First-principles data

At the PBEsol level, WTiSi3C5 in P3m1 (-1.6% uniaxial strain along [11-20]) shows a frequency of the lowest Γ-point optical mode (negative values denote imaginary frequencies) of 67.82 cm-1. At the r2SCAN level, PbOsTaLi in F-43m, #216 shows an average volume per atom of 16.4 Å^3/atom. At the PBEsol level, AuTa5 in C2/m, #12 shows an average volume per atom of 17.5 Å^3/atom. According to PBEsol, zinc germanium diphosphide (ZnGeP2) in I-42d, #122 (with the lattice vectors of ZnGeAs2) has a frequency of the lowest Γ-point optical mode (negative values denote imaginary frequencies) of 97.85 cm-1. According to GW (G₀W₀@r2SCAN), Y4GaInP6 in Cm, #8 has a computed direct band gap of 0.541 eV. According to r2SCAN, Pb3SnGe4Si4 in P1, #1 has a calculated density of 5.939 g/cm^3, a ⟨dNN⟩ of 2.495 Å, an a-axis lattice constant of 7.286 Å, a lattice parameter b of 7.344 Å, a c-axis lattice parameter of 7.352 Å and a mean nearest-neighbour (NN) distance of tin for a coordination number of 4 of 2.699 Å. At the HSE06+D3(BJ) level, ReTiMoS6 in P3m1 (remark: doubtful: the cell isn't fully relaxed) shows a computed energy band gap of 0.00 eV. According to PET-OMAD-S+D3(BJ) (machine-learned potential), MgLa2SnO6 in R-3 (+2.4% uniaxial strain along [0001]) has an average volume per atom of 13.0 Å^3/atom. According to LDA, W5Cr4V3 in Imm2, #44 has an electronic DOS in a window of about ±0.4 eV centered on the Fermi energy of 0.588 states/eV per atom. According to r2SCAN, Cr3Si-type PtV3 (remark: without LO-TO splitting) has a top zone-centre optical mode of 273 cm-1. At the r2SCAN level, PbCl3 in Fm-3m, #225 shows an average volume per atom of 38.8 Å^3/atom. At the HSE06 level, Cr7V in I4/mmm, #139 shows an electronic DOS in a window of about ±0.2 eV centered on the Fermi energy of 0.428 states/eV per atom. At the r2SCAN level, SnCd2Te2Se2 in P2, #3 (under 6 GPa) shows a frequency of the lowest Γ-point optical mode (negative values denote imaginary frequencies) of 34.16 cm-1. At the r2SCAN50 level, GaLaSe2 in R-3m, #166 shows a computed direct band gap of 4.304 eV. At the HSE06 level, AlNi4Ta2Ge5 in I4/mmm, #139 (remark: doubtful: the cell and its end members may not have kept one structure) shows a mixing enthalpy with respect to P4/mmm TaNi2Al3 and P4/mmm TaNi2Ge3 of -26.23 meV per atom. According to MACE-MPA-0 (machine-learned potential), pyrite-type plumbic oxide in Pa-3, #205 (remark: without LO-TO splitting) has a top zone-centre optical mode of 511 cm-1. Measurements on PbO2 (P42/mnm) find a highest zone-centre phonon of 653 cm⁻¹ (Raman). At the HSE06 level, K2TeCl4I2 in I4/m, #87 shows a computed energy band gap of 2.60 eV. According to PBEsol, SnB2TiO6 in R-3, #148 (+0.8% (11-20) biaxial strain) (remark: without LO-TO splitting) has a top zone-centre optical mode of 1205 cm-1. At the PBEsol level, AlIn2P2As in P3m1, #156 shows a frequency of the lowest Γ-point optical mode (negative values denote imaginary frequencies) of 48.63 cm-1. According to HSE12s+SOC, Na2K2CsH5 in C2/m, #12 has a computed direct band gap of 3.705 eV. According to PBEsol, Pt2Zr2Sr in I4/mmm, #139 has a (ρλ)_ab of 16.69 10⁻¹⁶ Ω m², a (ρλ)_c of 24.36 10⁻¹⁶ Ω m², a νH of 0.333, a vL (polycrystal) of 4.144 km/s, a polycrystalline transverse sound velocity of 2.074 km/s and a ΘD (elastic) of 242.8 K. At the MACE-MPA-0 (machine-learned potential) level, AlRuSr2O6 in Fm-3m, #225 (+1% (001) biaxial strain) (remark: not the ground state) shows an E_strain of 1.855 meV per atom and a mean in-plane stress (negative in compression) of 2.474 GPa. According to r2SCAN0, SnHfGe2O8 in Cmmm, #65 has a computed direct band gap of 4.887 eV. At the PBEsol+D3(BJ) level, SnRbP in R3m, #160 shows an average volume per atom of 29.2 Å^3/atom.